Simulation summary

When Ag3V4YO12 (space group C2/m) is calculated with PBE+U, the net moment is 0.01 μB per atom.
When NaErS2 (space group R-3m) is calculated with PBE, the net moment is 0.75 μB per atom.
We ran PBE on Hf11VO24 (space group Pmm2) and found that its net moment is 0.03 μB per atom.
We ran PBE on monoclinic Cr3Se4 (space group C2/m) (+1.6% [010] uniaxial strain) and found that its net moment is 1.43 μB per atom.
We ran LDA on EuScAl8 (space group C2/m) (-2.25% uniaxial strain along [010]) and found that its net moment is 0.69 μB per atom.
We ran PBEsol on ScFe6Sn6 (space group P6/mmm) and found that its net moment is 0.96 μB per atom.
When Zn3Cr2Li3 (space group P4mm) (biaxially strained by +1.5% in the (001) plane, cell otherwise fixed) is calculated with PBE, the net moment is 0.96 μB per atom.
When V4Nb3TaO20 (space group Pm) is calculated with r2SCAN, the net moment is 0.00 μB per atom.
When Ni2FeMn (space group Pmmm) (-2% (001) biaxial strain) is calculated with LDA (VWN), the net moment is 0.00 μB per atom.
When NiPtCo2Fe4 (space group C2/m) (+1% (001) biaxial strain) is calculated with PBE, the net moment is 1.85 μB per atom.
We ran PBE on L10 NiFe and found that its net moment is 1.63 μB per atom. When Fe0.5Ni0.5 (alloy, Fm-3m) is measured, the saturation moment per atom is 1.56 μB (single crystal, 300 K, disordered, volume magnetization).
When RuHfSr2O6 (space group C2/m) (biaxially strained by +2% in the (001) plane, cell otherwise fixed) is calculated with PBE, the net moment is 0.20 μB per atom.
We ran LDA on Heusler Co2MnSi and found that its net moment is 1.25 μB per atom. Measurements on Co2MnSi (Fm-3m) find a saturation moment per atom of 1.25 μB (Heusler L2_1, low temperature magnetometry).
When MoWV2S8 (space group P-6m2) (+2% [1-100] uniaxial strain) is calculated with PBE+D3(BJ), the net moment is 0.13 μB per atom.
When TlFe3Te3 (space group P63/m) (+1.6% [0001] uniaxial strain) is calculated with LDA, the net moment is 0.87 μB per atom.
When ReSnSe4 (space group P3m1) (at p = 1.5 GPa) is calculated with LDA, the net moment is 0.12 μB per atom.
We ran PBEsol on Ni2MnSi (space group Fm-3m) and found that its net moment is 0.95 μB per atom.
We ran LDA on Ni9Fe2Mn (space group Cmmm) (at p = 3 GPa) and found that its net moment is 1.16 μB per atom.
We ran PBE+U on ZnCo3Cs4F12 (space group C2) and found that its net moment is 0.45 μB per atom.
We ran PBE on CoIr2Ru (space group C2/m) (-0.8% (001) biaxial strain) and found that its net moment is 0.33 μB per atom.
We ran rev-vdW-DF2 on HfVSe2S2 (space group P3m1) and found that its net moment is 0.17 μB per atom.
When Mn2SO4 (space group P2/c) is calculated with PBEsol, the net moment is 1.43 μB per atom.
When ZnCo2Ge (space group Fm-3m) is calculated with SCAN, the net moment is 0.26 μB per atom.
When MoCr2O9 (space group P4/mmm) is calculated with r2SCAN, the net moment is 0.03 μB per atom.